Calculated properties

With HSE06, we obtain for CaCrMnP2 (I-4m2) (remark: doubtful: it relaxed to a cell whose proportions differ from the given one's by over 8%) a volume of 17.7 Å³ per atom.

With MS-B86bl, we obtain for Co₃Si (P6₃/mmc, hexagonal) a volume of 10.1 Å³ per atom.

With WC, we obtain for SrO₃ (Aea2, orthorhombic) a volume of 14.2 Å³ per atom.

Calculations on V5Zn (Cmmm) with r²SCAN yield a volume of 13.3 Å³ per atom.

Calculations on Cd₂Cu₄SiGeS₈ (Pm, monoclinic) with HISS yield a volume of 19.6 Å³ per atom.

With LDA, we obtain for ZrPtS3Te (P3m1) (-0.5% biaxial strain in the (0001) plane) a volume of 20.9 Å³ per atom.

Calculations on HfY₂N₃ (C2/m, monoclinic) with SCAN+rVV10 yield a volume of 13.2 Å³ per atom.

With PET-MAD-S 1.6 (machine-learned potential), we obtain for CsYSTe (R3m) a volume of 33.9 Å³ per atom.

Calculations on Al₂BiLaO₆ (R3, rhombohedral) with LDA yield a volume of 10.6 Å³ per atom.

With r²SCAN, we obtain for AlInZnO₄ (Imma, orthorhombic) a volume of 11.1 Å³ per atom.

Calculations on CoNiB (Fmmm) with r²SCAN+rVV10 yield a volume of 8.5 Å³ per atom.

With MS-B86bl, we obtain for half-Heusler BiPdSc (F4̄3m, cubic) a volume of 22.7 Å³ per atom.

Calculations on Sr₄AsP (Cmcm, orthorhombic) with PBEsol yield a volume of 30.6 Å³ per atom.

With PBEsol, we obtain for In₃Au₂CuPd₃Hf₃ (Imm2, orthorhombic) a volume of 17.5 Å³ per atom.

With r²SCAN, we obtain for HgZn₂PI₃ (Pm, monoclinic) a volume of 33.5 Å³ per atom.

Calculations on rock-salt baria (+0.5% equibiaxial strain in (001)) with PBEsol yield a volume of 21.1 Å³ per atom.

Measurements on unstrained KNbO3 (P4mm) find a volume of 12.98 Å³/atom (diffraction). Calculations on rhombohedral potassium metaniobate (R3m, rhombohedral) ([11̄00] axis strained uniaxially by +1.5%) with r²SCAN yield a volume of 13.1 Å³ per atom.

In experiments on unstrained Al5C3N (P63mc), the volume is 11.22 Å³/atom (diffraction). With vdW-DF3-opt2, we obtain for Al₅C₃N (P6₃mc, hexagonal) ([112̄0] axis strained uniaxially by -0.5%) a volume of 11.5 Å³ per atom.

With MACE-MPA-0 (machine-learned potential), we obtain for HgCdMg₂Se₄ (Pm, monoclinic) (+0.5% equibiaxial strain in (100)) a volume of 30.4 Å³ per atom.

With PBEsol, we obtain for InGa₂NSb₂ (Imm2, orthorhombic) a volume of 23.2 Å³ per atom.

With MS-B86bl, we obtain for Mg2Bi2S4IBr (Cm) a volume of 25.9 Å³ per atom.

Calculations on VW (P-3m1) (3 + 3 superlattice) with PBEsol yield a volume of 14.3 Å³ per atom.

With AM05, we obtain for TaNbCN (P63mc) a volume of 11.0 Å³ per atom.

With PBEsol, we obtain for InGaP2 (P-4m2) (3 + 3 superlattice) a volume of 22.7 Å³ per atom.

Experiment gives SnSr2 (Pnma) at ambient pressure a volume of 37.95 Å³/atom (diffraction). Calculations on SnSr₂ (Fm3̄m, cubic) (pressurized to 8 GPa) with PBEsol yield a volume of 33.8 Å³ per atom.

With BEEF-vdW, we obtain for CuRu₂NbTa₂ (P4mm, tetragonal) a volume of 15.9 Å³ per atom.

With AM05, we obtain for LiLaOS (P4/nmm) a volume of 17.2 Å³ per atom.

Calculations on CdMgTi₄ (Cmmm, orthorhombic) with r²SCAN yield a volume of 18.3 Å³ per atom.

With r²SCAN, we obtain for TaTi₆SiC₄ (P6̄m2, hexagonal) a volume of 12.5 Å³ per atom.

Calculations on In3AlTe6 (R3) with MS-PBEl yield a volume of 31.3 Å³ per atom.

Calculations on Fr2Mn2BrCl5 (Amm2) with r²SCAN+rVV10 (remark: not the ground state) yield a volume of 29.3 Å³ per atom.

With HSE06, we obtain for Zn₅CdSTe₄Se (Cm, monoclinic) a volume of 27.3 Å³ per atom.